Computed values

Formula	Symmetry	Case	Method	Result	measured
GeI2	R-3m, no. 166	-	r²SCAN+rVV10	formation energy per atom -0.31 eV atom⁻¹	GeI2 (P-3m1): formation enthalpy -88.002 kJ/mol, or -0.30403 eV/atom (298 K)
Li2AlON	R3m	-	r²SCAN	cell volume per atom 9.2 A^3/atom	-
Be(NH2)2	I-42d, no. 122	-	r²SCAN	formation energy per atom -0.60 eV atom⁻¹	-
LiB2PS2	I-4m2	-	r²SCAN+rVV10	bulk elastic modulus 96 GPa	-
CaAlGeH	R-3m, no. 166	(0001) facet	r²SCAN+rVV10	VBM depth below vacuum 3.13 eV	-
Ru3Ge5As2	I-43m	-	r²SCAN	mass density 8.35 g/cm³; ΔE vs. competing phases 77 meV per atom; cohesive energy 4.62 eV atom⁻¹; density of states at the Fermi energy 0.25 per eV per atom	-
BaY2NiO5	P4/mbm, no. 127	spin-restricted	r²SCAN	mass density 6.38 g/cm³; cohesive energy 6.30 eV atom⁻¹	-
RbLiWO4	I-4, no. 82	-	r²SCAN	stabilization energy due to electron self-trapping 0.96 eV; separation between the self-trapped electron level and the bottom of the conduction band 2.46 eV; W-site electron polaron level below the conduction band edge 2.46 eV	-
La2C2Te	Cmcm	-	r²SCAN+rVV10	cell volume per atom 23.5 A^3/atom	-
Al3As2P	Cmc21, no. 36	-	r²SCAN	magnetic moment 0.00 Bohr magnetons per atom	-
LaY	P4/nmm, no. 129	(1 0 2) facet	PBE	electron work function 3.21 eV	-
AlAsO4	Cmmm, no. 65	-	r²SCAN	magnetic moment 0.00 Bohr magnetons per atom	-
LaCo2As2	I4/mmm, no. 139	-	r²SCAN	largest site-resolved magnetic moment 1.03 Bohr magnetons; volume magnetization μ0M 0.27 T; absolute spin polarisation at the Fermi level 4 %; energy gain of the FM state over the most stable alternative spin configuration 5 meV per magnetic atom	saturation moment per atom 0.2 μB (single crystal, 2 K, magnetization against field)
Nb-doped WS2 (10^20 cm⁻³) grown at 900 °C with an anion share of 0.75	-	-	VASP (PBEsol)	log10 of the free hole concentration p in cm⁻³ 20.00; base-10 logarithm of the equilibrium solubility in cm⁻³ 20.78; supersaturation Δμ -0.472 eV	-
Sr2Rh5B4	Fmmm, no. 69	-	r²SCAN	magnetic moment 0.00 Bohr magnetons per atom	-
20 um 3C-Ga3InN4 with 2E15/cm3 doping	-	-	VASP (PBE)	VBR 236 V; log10 of the tunneling current density at breakdown -9.27 A/cm²; electron drift velocity vd at breakdown 2.22 10⁷ cm/s; threshold energy for hole-initiated impact ionization 1.82 eV	-
Cu2ScS2	P-3m1, no. 164	-	r²SCAN+rVV10	cell volume per atom 15.4 A^3/atom	-
1 µm, 1×10¹⁵ cm⁻³ doped AlGaAs2 layer	-	-	VASP (PBE)	VBR 33.0 V; log10 of the tunneling current density at breakdown -9.02 A/cm²; electron ionisation threshold energy 2.54 eV	-
Sr2IrI2	P-3m1, no. 164	-	rev-vdW-DF2	theoretical energy gap 0.00 eV	-
La4Bi	I4/m, no. 87	-	r²SCAN+rVV10	mass density 7.59 g/cm³; ΔE vs. competing phases 131 meV per atom; cohesive energy 4.32 eV atom⁻¹; density of states at the Fermi energy 1.26 per eV per atom	-
ordered Hf0.5Ti0.5O2	Cmm2, no. 35	-	r²SCAN	self-trapped hole (STH) binding energy 0.37 eV; hole polaron level above the VBM 1.65 eV	-
HfO2: polar orthorhombic HfO2 with 1 N, 1 Zr and 3 H added, and 1 Hf and 1 O removed, in charge state +2, structure 8818d4	-	-	our DFT code (PBEsol)	E − E_initial -0.08 eV	-
BaAgSb	P63/mmc, no. 194	(10-12) facet	r²SCAN+rVV10	γ_surf 0.75 J/m²	-
Sc2ZrAl	I4/mmm, no. 139	(1 0 1) facet	PBE	γ_surf 1.50 J/m²	-
Heusler Co2VGa	-	-	PBEsol	formation energy E_f of the most favorable swap defect between two different elements 0.99 eV	-
K2TiF6	P-3m1, no. 164	-	r²SCAN	formation energy per atom -3.53 eV atom⁻¹	-
AgScS2	Cm	-	r²SCAN	theoretical energy gap 1.29 eV	-
NaCaSb3O9	R-3, no. 148	-	r²SCAN	average surface energy γ_avg of the Wulff particle 0.66 J/m²; fraction of the Wulff shape covered by the predominant {hkl} family 53 %; flatness of the crystal's equilibrium form 3.65; equilibrium crystal shape (ECS) elongation 1; particle sphericity from the Wulff construction 0.72; E_form (5 nm NP) -1.877 eV atom⁻¹	-
Ba2ThC6	C2/c	compare: mixture	LDA	V_LDA 18.66 A^3/atom; E_f (LDA) 0.033 eV atom⁻¹	-
ThNAt	P4/nmm, no. 129	-	r²SCAN+D4	magnetic moment 0.00 Bohr magnetons per atom	-
BaMo4As2	Cmmm	-	r²SCAN	cell volume per atom 20.0 A^3/atom	-
Pd2Pt2Te	Cmcm	-	r²SCAN	mass density 12.79 g/cm³; cohesive energy 4.51 eV atom⁻¹; density of states at the Fermi energy 1.053 per eV per atom	-